First-principles data

Zr2La2O7 pyrochlore, europium substituting for lanthanum (Eu_La), 1 in 8 by DFT (PBEsol) -> computed largest energy gap near the Fermi level 3.005 eV, computed energy gap between occupied and unoccupied states 0.198 eV
orthorhombic Ga2Pd5Ba in Immm, #71 by r2SCAN meta-GGA -> E_form -0.7 eV/atom
orthorhombic Co5Ta in Cmmm, #65, (100) surface, 3.6 Å film by PBEsol+DMFT -> maximum PM-phase persistent d-shell moment 1.231 Bohr magnetons, instantaneous d-shell moment (maximum over sites) 1.746 Bohr magnetons, quasiparticle mass renormalisation 3.351
monoclinic Ni6Sc2Si in C2/m, #12, (001) surface, 10.7 Å film by r2SCAN+rVV10 -> density of states N(E) averaged over approximately EF ± 0.2 eV 0.571 states/eV per atom
orthorhombic Cd3PbSe3Te in Pmm2, #25, neutral selenium monovacancy (V_Se) (next to 3 Cd and 1 Pb), 32-atom cell by OFR2 -> computed largest energy gap near the Fermi level 1.091 eV, computed energy gap between occupied and unoccupied states 1.091 eV
hexagonal IrCsS2 in P6_3/mmc, #194, neutral copper in an interstitial position (Cu_i), 32-atom cell, from the pure elements by DFT (PBEsol) (remark: doubtful) -> ΔEf 3.1 eV
tetragonal ZnZrHfMg in P4mm, #99 by r2SCAN meta-GGA -> lattice parameter a 3.135 Å, c-axis length 8.214 Å
trigonal Sn4Ge2STe5 in P3m1, #156, neutral germanium antisite on the tellurium site (Ge_Te) (site 1 of 5), 36-atom cell, from the pure elements by DFT-LDA (remark: doubtful: it includes the strain energy of another functional's geometry) -> ΔEf 1.4 eV
tetragonal NiIr3 in P4/mmm, #123 by PET-OMat-S (machine-learned potential) -> c44 206.2 GPa, VRH Poisson's ratio 0.259, speed of sound (longitudinal, polycrystalline) 5.177 km s⁻¹, polycrystalline transverse sound velocity 2.952 km s⁻¹, ΘD (elastic) 408.9 K
orthorhombic Ca2Cs2H2Cl3F in Fmmm, #69 by HISS -> polycrystalline transverse sound velocity 2.421 km s⁻¹, ΘD (elastic) 272.0 K
monoclinic Sn2Si4C5Ge in P2, #3, neutral interstitial tin (Sn_i), 48-atom cell by r2SCAN meta-GGA -> computed energy gap between occupied and unoccupied states 0.000 eV
post-perovskite MgGeO3 in Cmcm, Nb substituting for Mg, 1 in 6 by LMBJ (remark: doubtful: the moment doesn't fit the electron count, so bands are partly filled on this k-mesh) -> computed largest energy gap near the Fermi level 3.110 eV, computed energy gap between occupied and unoccupied states 0.000 eV; vs observed: undoped MgGeO3 (Pbca): optical gap 5.68 eV (polycrystal, 295 K, diffuse reflectance)